When Sr4PtO6 [R-3c, no. 167] is calculated with r²SCAN, the theoretical smallest direct gap is 2.636 eV.

We ran PBE0 on zinc-blende HgSe [F-43m] (on the lattice of CdSe) (remark: doubtful: the run may have ended in a false, metastable or unconverged electronic or spin state) and found that its theoretical smallest direct gap is 0.658 eV. As measured, unstrained HgSe (F-43m) has a band gap of 0.0 eV (zero-gap material).

We ran PBEsol on ScLaAl2O6 [P-3m1, no. 164] and found that its theoretical smallest direct gap is 3.883 eV.

When InGaO3 [R3c] (+3% uniaxial strain along [0001]) is calculated with PBE+D3, the theoretical smallest direct gap is 1.659 eV. Experiment gives unstrained InGaO3 (β-Ga2O3 type, C2/m) a band gap of 3.3 eV (approximate).

We ran HSE06 on YScO3 [P63/mmc, no. 194] (+2.4% (10-10) biaxial strain) and found that its theoretical smallest direct gap is 4.858 eV.

We ran GW (G0W0 from PBE) on CdS [F-43m, no. 216] (fixed CdSe cell) and found that its theoretical smallest direct gap is 1.360 eV. Experiment gives unstrained CdS (sphalerite, F-43m) a band gap of 2.42 eV (298 K).

We ran HSE03 on YSc4InN6 [P4mm, no. 99] and found that its theoretical smallest direct gap is 0.927 eV.

We ran HSE06@PBE on HfTeO4 [Cmmm, no. 65] and found that its theoretical smallest direct gap is 2.776 eV.

We ran GW (G0W0 from PBE) on MgO [Fm-3m] (-1.2% biaxial strain in the (111) plane) and found that its theoretical smallest direct gap is 7.097 eV. Experiment gives unstrained MgO (Fm-3m) a band gap of 7.6 eV.

We ran PBE on TiSi3O8 [P-4m2, no. 115] (under 6 GPa pressure) and found that its theoretical smallest direct gap is 4.523 eV.

When ordered GaSe0.75S0.25 [P3m1, no. 156] is calculated with GW (G0W0 from PBE), the theoretical smallest direct gap is 1.787 eV.

When HfSiO4 [F-43m, no. 216] is calculated with HSE06, the theoretical smallest direct gap is 6.327 eV.

We ran LDA on PbO [Pmn21, no. 31] and found that its theoretical smallest direct gap is 1.732 eV. Experimentally, PbO (P4/nmm) has a smallest direct gap of 2.84 eV (300 K, optical absorption).

We ran GFN1-xTB (tight binding) on ordered Ge0.125Si0.875C [P3m1, no. 156] and found that its theoretical smallest direct gap is 3.217 eV.

When MgCd2ZnO4 [P3m1, no. 156] (+1.2% (10-10) biaxial strain) is calculated with HSE06, the theoretical smallest direct gap is 1.463 eV.

When NaCl-type NaI (-1.5% axial strain in the [111] direction) is calculated with PBE+D3, the theoretical smallest direct gap is 3.892 eV. As measured, unstrained NaI (Fm-3m) has a band gap of 5.9 eV (at an uncertain temperature).

When ordered In0.5Al0.5N [P3m1, no. 156] (+0.75% axial strain in the [1-100] direction) is calculated with GW (G0W0 from PBE), the theoretical smallest direct gap is 1.797 eV. When In0.5Al0.5N (alloy, wurtzite, P63mc) is measured, the optical gap is 2.56 eV (film, sputtered on sapphire, degenerate n-type 10^20-10^21 cm-3, Burstein-Moss shifted).

We ran PBE0@PBE on W4S3Se4Te [Cm, no. 8] (+1.6% strain along [010], no Poisson relaxation) and found that its theoretical smallest direct gap is 2.275 eV.

We ran HSE03 on KBeSb [P63/mmc, no. 194] and found that its theoretical smallest direct gap is 1.708 eV.

We ran PBEsol on InAsNi2O6 [R3, no. 146] and found that its theoretical smallest direct gap is 0.301 eV.

When ordered Ge0.5Si0.5O2 [I-4, no. 82] (+2% strain along [001], no Poisson relaxation) is calculated with HSE06@PBE, the theoretical smallest direct gap is 6.685 eV.

We ran HSE06@PBE on BaSrHfZrO6 [P2/m] (at 8 GPa) and found that its theoretical smallest direct gap is 5.390 eV.

We ran HSE06@PBE on Mg2STe [P4/mmm] and found that its theoretical smallest direct gap is 2.048 eV.

When W3MoO12 [P4] (-1% uniaxial strain along [001]) is calculated with PBE0@PBE, the theoretical smallest direct gap is 2.946 eV.